formula & space group & experiment & functional & result \\
\hline
IrAs3 & Im-3 & a = 8.469 Å (skutterudite, 298 K) & rev-vdW-DF2 & lattice constant a 8.551 Å \\
B11 ZrAg & - & a = 3.47 Å (TiCu type (B11)) & BEEF-vdW & lattice constant a 3.506 Å; lattice constant c 6.721 Å \\
monoclinic LaVO4 & - & volume = 13.91 Å³/atom (diffraction) & DFT-r2SCAN & volume 14 Å³/atom \\
orthorhombic BiNbO4 & Pnna & - & DFT (LDA) & formation energy -2.4 eV/atom \\
monoclinic MoO2 & - & a = 4.86, c = 2.79 Å (distorted rutile, rutile-type subcell of distorted structure, on the paper's own axes) & PBE+D3 & lattice constant a 5.550 Å; lattice constant b 4.877 Å; lattice constant c 5.641 Å; cell angle β 120.17 degrees \\
hexagonal NbCo3 & P63mc & - & PBE+D3 & spin moment of Nb 0.21 μB; spin moment of Co 1.38 μB \\
orthorhombic BaV2O6·H2O & P212121 & - & AM05 & lattice constant a 7.383 Å; lattice constant b 8.987 Å; lattice constant c 10.120 Å \\
orthorhombic Ba2YInSe5 & Cmc21 & a = 4.252, b = 18.74, c = 13.271 Å (153 K, diffraction, on the paper's own axes) & r2SCAN+rVV10 & lattice constant a 4.270 Å; lattice constant b 18.811 Å; lattice constant c 13.322 Å \\
tetragonal LaC2 & I4/mmm & a = 3.94, c = 6.572 Å (body-centred tetragonal) & BLYP & lattice constant a 4.034 Å; lattice constant c 6.627 Å \\
rhombohedral SnP2S6 & R3 & - & vdW-DF3-opt2 & volume 22 Å³/atom \\
monoclinic KCu4AsS4 & P21 & - & DFT-HSE06 & calculated band gap 2.5 eV \\
monoclinic NaV2O4 & C2/c & - & HSEsol & calculated least direct gap 1.46 eV \\